Simulation summary

rhombohedral Ag3SbSe3 (R3c, No. 161) was studied in hybrid DFT (HSE06), where its calculated VBM–CBM gap equals 1.50 eV. BaIn2O4 (P6322) was studied in DFT-PBEsol, where its mean atomic volume equals 18.9 A^3/atom. Measurements on BaIn2O4 (P21/c) find a volume of 14.68 Å³/atom (diffraction). Ba2AlNbO6 (Fm-3m) was studied in DFT-PBEsol (remark: doubtful), where its effective mass of electrons equals 0.96 m₀. Within DFT (r2SCAN), B2 AlPd (Pm-3m, No. 221) (remark: without LO-TO splitting) is found to have a highest-frequency Γ mode without LO–TO splitting of 238 1/cm. tetragonal palladium indium germanide Pd5InGe (P4/mmm, No. 123) was studied in DFT (r2SCAN), where its ab-plane electron-phonon resistivity at 300 K equals 7.714 uOhm cm, its phonon-limited resistivity along the c axis at 300 K equals 6.822 uOhm cm, its electron-phonon mass enhancement parameter λ equals 0.172 and its conduction-electron mean free path at 300 K equals 20.71 nm. Within rigid-ion Morse (force field), orthorhombic magnesium orthotitanate (Imma, No. 74) is found to have a mean atomic volume of 11.0 A^3/atom. Within hybrid DFT (HSE06), tetragonal cadmium yttrium tin nitride Cd2YSnN (P4/mmm, No. 123) (remark: doubtful: it includes the strain energy of another functional's geometry) is found to have a heat of formation of -0.28 eV per atom. Within hybrid DFT (HSE06), monoclinic beryllium zinc selenide Be2ZnSe3 (Cc, No. 9) ((001) biaxial strain, ε = +2.4%) is found to have a calculated VBM–CBM gap of 3.46 eV. Within SevenNet-l3i5 (machine-learned potential), hexagonal Ti2RhPtGa2 intermetallic (P-6m2, No. 187) is found to have a lowest zone-centre optic mode frequency (negative when imaginary) of 28.47 1/cm. tetragonal Y2AuZn intermetallic (P4/mmm, No. 123) was studied in DFT-PBEsol (remark: without LO-TO splitting), where its highest-frequency Γ mode without LO–TO splitting equals 172 1/cm. Within SevenNet-l3i5 (machine-learned potential), rhombohedral CuPt intermetallic (R-3m, No. 166) is found to have a lowest zone-centre optic mode frequency (negative when imaginary) of 60.18 1/cm. Within DFT-PBEsol, monoclinic Rb2HOCl (P21/m, No. 11) (remark: doubtful) is found to have a hole conductivity effective mass (directional harmonic mean) of 7.718 m₀. Within DFT (r2SCAN), monoclinic Zr2Na4Se3S3 (Cm, No. 8) (remark: doubtful) is found to have an effective mass of electrons of 0.98 m₀. cubic Sc2ZnPd intermetallic (Fm-3m, No. 225) was studied in PBEsol+DMFT, where its maximum dynamically screened moment of a d shell in the paramagnetic state equals 0.010 μ_B, its max. d-shell μ_inst equals 0.757 μ_B and its mass enhancement m*/m equals 1.004. Within PET-MAD-S 1.6+D3(BJ) (machine-learned potential), tetragonal Al2PAs (P-4m2, No. 115) is found to have a mean atomic volume of 21.4 A^3/atom. rhombohedral yttrium carbide Y3C (R-3m, No. 166) was studied in DFT (r2SCAN), where its ab-plane electron-phonon resistivity at 300 K equals 164.7 uOhm cm, its phonon-limited resistivity along the c axis at 300 K equals 128.4 uOhm cm, its electron-phonon mass enhancement parameter λ equals 1.016 and its conduction-electron mean free path at 300 K equals 2.422 nm. orthorhombic ScRhPtAu intermetallic (Pmmm, No. 47) was studied in SCAN+rVV10, where its density of states N(E) averaged over approximately E_F ± 0.2 eV equals 0.732 states/eV per atom and its average band velocity magnitude at E_F equals 3.460 10⁵ m/s. tetragonal strontium copper silicide SrCuSi3 (I4mm, No. 107) was studied in DFT (r2SCAN), where its heat of formation equals -0.28 eV per atom. monoclinic Cu2MgGeSe3Te (Cm, No. 8) was studied in DFT (r2SCAN), where its mean distance between the germanium site and the 4 closest atoms equals 2.462 angstrom. monoclinic In2PAs (P21/m, No. 11) was studied in GAM, where its heat of formation equals 0.02 eV per atom. BaPbLu4O8 (Amm2) (-3% biaxial strain in the (001) plane) was studied in DFT-PBEsol, where its static relative permittivity equals 26.1. CrB-type VB (Cmcm) was studied in SCAN+rVV10, where its mean atomic volume equals 8.9 A^3/atom. Experimentally, it has a volume of 9.16 Å³/atom (295 K, diffraction). Within DFT (r2SCAN), tetragonal lanthanum lithium fluoride LaLi5F8 (I-4m2, No. 119) is found to have a mean atomic volume of 11.0 A^3/atom. GaO (Immm) was studied in DD-r²SCANH, where its calculated VBM–CBM gap equals 3.75 eV.